r2SCAN meta-GGA run on rocksalt NaF, -1.5% biaxial strain in the (111) plane finished: lattice constant a = 4.552 Å, density = 2.957 g/cm³, mean distance to the nearest neighbour = 2.276 Å, shortest distance from F to its first shell of neighbours = 2.276 Å, longest distance from F to its first shell of neighbours = 2.276 Å, strain normal to the (111) plane = 1.044 % [experiment: unstrained NaF (cubic, Fm-3m): a = 4.62 Å; unstrained NaF (villiaumite, Fm-3m): density 2.78 g/cm³]
r2SCAN+D3(BJ) run on Rh3P3I5Cl (space group P31m, no. 157) finished: lattice constant a = 6.389 Å, lattice constant c = 8.432 Å, density = 5.970 g/cm³, mean distance to the nearest neighbour = 2.450 Å, mean distance from Rh to its 6 nearest neighbours = 2.532 Å
r2SCAN meta-GGA run on ordered CsNaS0.5Te0.5 (space group P4mm, no. 99) finished: lattice constant a = 5.052 Å, lattice constant c = 8.306 Å, density = 3.694 g/cm³, mean distance to the nearest neighbour = 3.192 Å
r2SCAN meta-GGA run on ordered Ga0.2Al0.8N (space group Imm2, no. 44), +1% uniaxial strain along [100] finished: lattice constant a = 3.139 Å, lattice constant b = 15.56 Å, lattice constant c = 4.366 Å, density = 3.857 g/cm³, mean distance to the nearest neighbour = 1.894 Å, shortest distance from Ga to its first shell of neighbours = 1.948 Å
DFT (PBEsol) run on La2S2Po (space group C2/m, no. 12) finished: lattice constant a = 8.147 Å, lattice constant b = 4.705 Å, lattice constant c = 7.820 Å, density = 6.104 g/cm³, mean distance to the nearest neighbour = 2.938 Å, mean distance from S to its 4 nearest neighbours = 2.820 Å
r2SCAN meta-GGA run on SnCSi (space group Imm2, no. 44), -1.2% biaxial strain in the (001) plane finished: lattice constant a = 3.482 Å, lattice constant b = 3.648 Å, lattice constant c = 15.97 Å, density = 5.199 g/cm³, mean distance to the nearest neighbour = 2.139 Å, shortest distance from C to its first shell of neighbours = 1.999 Å
r2SCAN meta-GGA run on Pd3In (space group R-3m, no. 166) finished: lattice constant a = 5.659 Å, lattice constant c = 6.916 Å, density = 11.28 g/cm³, mean distance to the nearest neighbour = 2.825 Å, mean distance from In to its 12 nearest neighbours = 2.827 Å
r2SCAN meta-GGA run on Ba3Lu4O9 (space group R3, no. 146) finished: lattice constant a = 5.999 Å, lattice constant c = 24.87 Å, density = 8.072 g/cm³, mean distance to the nearest neighbour = 2.270 Å, shortest distance from Ba to its first shell of neighbours = 2.689 Å, longest distance from Ba to its first shell of neighbours = 2.761 Å [experiment: a = 6.03, c = 24.753 Å (diffraction)]
r2SCAN meta-GGA run on A-type Y2O3, +2.4% biaxial strain in the (0001) plane finished: lattice constant a = 3.743 Å, lattice constant c = 5.690 Å, density = 5.431 g/cm³, mean distance to the nearest neighbour = 2.305 Å, shortest distance from Y to its first shell of neighbours = 2.235 Å, longest distance from Y to its first shell of neighbours = 2.585 Å [experiment: unstrained Y2O3 (Ia-3): density 5.01 g/cm³ (298 K)]
DFT (PBEsol) run on YScIn2N4 (space group R-3m), at 5 GPa finished: lattice constant a = 3.300 Å, lattice constant c = 31.21 Å, density = 7.100 g/cm³, mean distance to the nearest neighbour = 2.295 Å, shortest distance from N to its first shell of neighbours = 2.250 Å, longest distance from N to its first shell of neighbours = 2.337 Å
r2SCAN meta-GGA run on BaAl2O4 (space group Ama2, no. 40) finished: lattice constant a = 8.808 Å, lattice constant b = 9.124 Å, lattice constant c = 5.172 Å, density = 4.080 g/cm³, mean distance to the nearest neighbour = 1.893 Å, shortest distance from O to its first shell of neighbours = 1.748 Å [experiment: BaAl2O4 (P63): density 3.99 g/cm³]
HSE06+D3 run on ordered HfS1.5Se0.5 (space group Pm, no. 6), -0.75% biaxial strain in the (100) plane finished: lattice constant a = 6.136 Å, lattice constant b = 3.618 Å, lattice constant c = 6.262 Å, density = 6.356 g/cm³, mean distance to the nearest neighbour = 2.544 Å, shortest distance from Hf to its first shell of neighbours = 2.520 Å
DFT (PBEsol) run on ordered Au2Sn0.5Si0.5Bi2 (space group Pm, no. 6), +0.75% biaxial strain in the (001) plane finished: lattice constant a = 5.695 Å, lattice constant b = 4.091 Å, lattice constant c = 10.82 Å, density = 11.66 g/cm³, mean distance to the nearest neighbour = 2.700 Å, shortest distance from Si to its first shell of neighbours = 2.401 Å
r2SCAN meta-GGA run on MoPt2-type VPt2 (space group Immm), -2.25% biaxial strain in the (010) plane finished: lattice constant a = 2.659 Å, lattice constant b = 3.896 Å, lattice constant c = 8.182 Å, density = 17.29 g/cm³, mean distance to the nearest neighbour = 2.659 Å, shortest distance from V to its first shell of neighbours = 2.659 Å [experiment: VPt2 (Immm): a = 2.73, b = 3.8, c = 8.323 Å (diffraction, on the paper's own axes)]
r2SCAN meta-GGA run on ordered Ga0.5Al0.5As (space group Pmc2_1, no. 26) finished: lattice constant a = 4.004 Å, lattice constant b = 6.922 Å, lattice constant c = 6.589 Å, density = 4.483 g/cm³, mean distance to the nearest neighbour = 2.453 Å
r2SCAN meta-GGA run on ordered Si0.5Ge0.125Sn0.375 (space group Cmm2, no. 35) finished: lattice constant a = 8.243 Å, lattice constant b = 8.350 Å, lattice constant c = 5.934 Å, density = 4.400 g/cm³, mean distance to the nearest neighbour = 2.490 Å, shortest distance from Si to its first shell of neighbours = 2.427 Å